First-principles data

Calculations on the (100) facet of scandium aluminum silicide Sc$_{2}$AlSi$_{2}$ [P4/mbm] (16.4 Å thick) with HSE06 hybrid DFT yield a theoretical electronic band gap of 0.00 eV.

With HSE06 hybrid DFT, we obtain for a neutral aluminum self-interstitial ($\mathrm{Al_{i}}$) in intermetallic Ag$_{3}$Al$_{4}$ [R3] (28-atom supercell) a DOS near E$_{F}$ (about ±0.4 eV) of 0.282 states/eV per atom.

With HSE06 hybrid DFT, we obtain for the (010) facet of intermetallic YPd$_{6}$Zn$_{5}$ [Cmmm] (18.5 Å thick) a theoretical electronic band gap of 0.00 eV.

With r2SCAN+D3(BJ)-ATM, we obtain for the (110) surface of ZnAl3 [P4/mmm] (10.0 Å film) a surface energy per unit area of 1.18 J m⁻².

With PBE0, we obtain for Li substituting for Al in AgAlO2 [P63/mmc] (1 in 8) a theoretical maximum bandgap in the neighbourhood of the Fermi energy of 2.272 eV, a theoretical energy gap between occupied and unoccupied states of 0.000 eV, a net μ$_{spin}$ per cell of 2 μB and a largest atomic spin magnetic moment of 0.166 μB. Experimentally, undoped AgAlO2 (β, cristobalite type) has a band gap of 2.83 eV.

Calculations on a sheet of MgZnBi [C2/m] (1 layer) with rVV10 yield a cleaving energy of 0.51 J m⁻².

Calculations on a neutral missing molybdenum atom ($\mathrm{v_{Mo}}$) in ordered W$_{0.5}$Mo$_{0.5}$Rh [Pmm2] (relative to the pure elements, supercell of 32 atoms) with SevenNet-l3i5 (machine-learned potential) yield an E$_{form}$ of 1.20 eV.

Calculations on intermetallic Zr$_{2}$Pd$_{3}$NiAl$_{2}$ [P3m1] with SOGGA yield a DOS near E$_{F}$ (about ±0.2 eV) of 0.634 states/eV per atom.

With r2SCAN meta-GGA, we obtain for the (010) facet of NO$_{3}$Sc$_{3}$ [P2$_{1}$/m] (6.3 Å thick) an electron affinity (EA) of 2.14 eV.

Calculations on Pb4Sn2Te3Se3 [C2/m] with OFR2 (remark: doubtful: it includes the strain energy of another functional's geometry) yield a formation enthalpy of -0.45 eV atom⁻¹.

Calculations on Li substituting for V (4-fold site) in β-V2O5 [P21/m] (1 in 8) with r2SCAN+rVV10 yield a net μ$_{spin}$ per cell of 4 μB and a largest atomic spin magnetic moment of 1.264 μB.

With r2SCAN meta-GGA, we obtain for the (001) surface of Hf2Ta2NbC5 [I4/mmm] (11.2 Å film) a theoretical electronic band gap of 0.00 eV.

With vdW-DF-cx, we obtain for boron substituting for carbon ($\mathrm{B_{C}}$) in C$_{2}$IKN$_{2}$ [C2/m] (substitution level 1/8) a theoretical maximum bandgap in the neighbourhood of the Fermi energy of 4.289 eV and a theoretical energy gap between occupied and unoccupied states of 0.160 eV.

With r2SCAN meta-GGA, we obtain for tellurium substituting for antimony ($\mathrm{Te_{Sb}}$) in In$_{4}$N$_{2}$PSb [Amm2] (substitution level 1/4) a ΔE$_{sub}$ of -0.65 eV.

Calculations on ordered PtS$_{1.5}$Te$_{0.5}$ [P1] with r2SCAN+D3(BJ) yield a cell parameter a of 3.678 Å, a cell parameter along the b axis of 6.322 Å, a length of lattice vector c of 6.321 Å, a density ρ of 8.482 g/cm³, a mean nearest-neighbor separation of 2.433 Å and an average distance from S to its 3 nearest neighbors of 2.422 Å.

Calculations on UIr2Si2 [P4/nmm] with MACE-MPA-0 (machine-learned potential) (remark: not the ground state) yield a V/N of 16.8 A^3/atom. As measured, it has a volume of 16.25 Å³/atom (diffraction).